Calculated properties

Formula, Symmetry, Case, Theory, Remark, Result, observed
Ce2CuRuSi2, P-4m2, +1.5% biaxial strain in the (001) plane, PBEsol, -, total magnetic moment per atom 0.22 Bohr magnetons per atom, -
AsC2Hf4Mg, #187, uniaxial [0001] strain of +1.6%, LDA, -, average DOS within approximately ±0.2 eV of the Fermi level 0.624 states/eV per atom, -
Ca2CoO3, #71, -, PET-OMat-S (machine-learned potential), -, volume per atom 12.5 Å^3/atom, Ca2CoO3 (Cm): volume = 19.71 Å³/atom (diffraction)
Co4GePtSi4V2, #107, -, r2SCAN, -, volume per atom 11.7 Å^3/atom, -
C4NbScZr2, #74, -, PBEsol, -, E_f -0.78 eV atom⁻¹, -
Pb3SeSnTe3, #160, -, LDA, doubtful: the gap is so narrow that the bands may be inverted, harmonic average of the effective mass of holes over crystal directions 0.059 m_0, -
Ge2Mn3Pb, #191, -, LDA, without LO-TO splitting, ω_max(Γ) 323 cm⁻¹, -
ordered CdS0.25Se0.5Te0.25, #25, at a pressure of 2 GPa, r2SCAN, -, length of lattice vector a 4.323 Å; unit-cell edge length b 8.662 Å; length of lattice vector c 6.072 Å; volumetric mass density 5.603 g cm⁻³; ⟨dNN⟩ 2.599 Å; Cd-site bond length averaged over the 4 nearest neighbours 2.647 Å, -
Ta4Rh4As3P, Pm, -, r2SCAN, -, average DOS within approximately ±0.4 eV of the Fermi level 0.523 states/eV per atom, -
Ti6IrBi, Pm-3, at 1.5 GPa, vdW-DF-C09, -, calculated energy gap 0.00 eV, -
Ni5GaP, P4/mmm, -, HSE12, -, calculated energy gap 0.00 eV, -
Co3Cu5, #123, -, LDA, -, average DOS within approximately ±0.2 eV of the Fermi level 0.911 states/eV per atom; spin polarisation near the Fermi level -62.75 %; highest spin moment of any atom 1.570 μB, -
Ir3Ta, #139, -, MACE-MPA-0 (machine-learned potential), -, "arithmetic mean of the Voigt and Reuss shear moduli 199.2 GPa; E_Hill 507.3 GPa; total energy with respect to the Pm-3m structure 66.23 meV per atom; VRH Poisson's ratio 0.274; longitudinal sound speed in the polycrystalline material 5.545 km s⁻¹; speed of sound (shear waves, polycrystal) 3.096 km s⁻¹", -
CdCr2O6V, #146, R3 atomic arrangement with 100% mixed pairs, r2SCAN, -, spin polarisation near the Fermi level 100 %; highest spin moment of any atom 2.606 μB, -
Cr3HfN2, #99, -, r2SCAN, doubtful, total magnetic moment per atom 0.44 Bohr magnetons per atom, -
MgIn2Se2Te2, C2, -2.4% biaxial strain in the (001) plane, GW (G0W0 from HSE06), -, calculated energy gap 2.24 eV, -
MoNb10, #12, at a pressure of 4 GPa, PET-OMat-S (machine-learned potential), -, volume per atom 17.6 Å^3/atom, -
BiLi9Sb2, #71, -, HSE06, -, calculated energy gap 1.04 eV, -
PtVMoSe6, Cm, -, MS2, doubtful: it includes the strain energy of another functional's geometry, E_f -0.52 eV atom⁻¹, -
Al2Co2Cu3Nb, #156, fixed NbIr2Cu3Al2 cell, LDA, -, average DOS within approximately ±0.2 eV of the Fermi level 0.787 states/eV per atom, -
Ca2In, #189, fixed Sr2In cell, r2SCAN, -, "elastic tensor component C33 14.67 GPa; elastic tensor component C44 15.19 GPa; VRH Poisson's ratio 0.184; longitudinal sound speed in the polycrystalline material 3.054 km s⁻¹; speed of sound (shear waves, polycrystal) 1.901 km s⁻¹; θD^el 182.0 K", -
O3Sr2Zn, #164, -, PBEsol, -, volumetric mass density 5.632 g cm⁻³; ⟨dNN⟩ 2.387 Å; length of lattice vector a 3.459 Å; length of lattice vector c 8.213 Å; Sr-site bond length averaged over the 6 nearest neighbours 2.500 Å, -
MnMoTa2, #225, -, PBEsol, -, average DOS within approximately ±0.2 eV of the Fermi level 0.688 states/eV per atom; avg. Fermi velocity vF 4.581 10⁵ m/s; arithmetic mean of the Voigt and Reuss shear moduli 107.4 GPa; E_Hill 281.5 GPa; elastic tensor component C11 443.3 GPa; elastic tensor component C12 150.9 GPa, -
A15 Zr3Sn, Pm-3n, -, PET-OMat-S (machine-learned potential), -, volume per atom 22.4 Å^3/atom, volume = 22.31 Å³/atom (diffraction)